A Cd-for-As substitution (Cd_As) (site 1 of 4) in anorpiment (diarsenic trisulfide) in P-1 (on 1 of 16 sublattice sites) was studied in rVV10, where its a equals 6.026 Å, its b equals 8.675 Å, its length of lattice vector c equals 10.09 Å, its average bond length at the dopant site (3 nearest neighbors) equals 2.514 Å and its change in average atomic volume equals -0.226 %.
alpha-copper(II) pyroarsenate was studied in DFT (PBEsol) (remark: not the ground state; doubtful: the moment doesn't fit the electron count, so bands are partly filled on this k-mesh), where its mean density of states in a window of roughly ±0.4 eV centred on E_F equals 0.260 states/eV per atom, its spin polarization near E_F equals -4.80 % and its maximum atom-resolved spin moment equals 0.549 μ_B.
HfPtCuIn(110) in F-43m (t_film = 9.1 Å) was studied in hybrid DFT (HSE06), where its calculated E_gap equals 0.00 eV.
Within DFT (PBEsol), Rb2TiBrCl5 in I4mm is found to have a ΔE_f of -1.85 eV atom⁻¹.
Within HSE12, InAlSe2 in I4/mcm is found to have a calculated E_gap of 0.00 eV.
Experiment gives LaOBr (P4/nmm) an optical gap of 5.35 eV (powder, diffuse reflectance edge). Within DFT (PBEsol), lanthanum oxybromide (LaOBr) in P4/nmm is found to have a calculated E_gap of 3.63 eV.
YTaGe in P4/nmm was studied in HSEsol+SOC, where its calculated E_gap equals 0.00 eV.
Within hybrid DFT (HSE06), a neutral Rh-on-vanadium antisite (Rh_V) in V2RhC in P63/mmc (vs. pure elements, 32 atoms/cell) (remark: doubtful: it includes the strain energy of another functional's geometry) is found to have an energy of formation of 1.50 eV.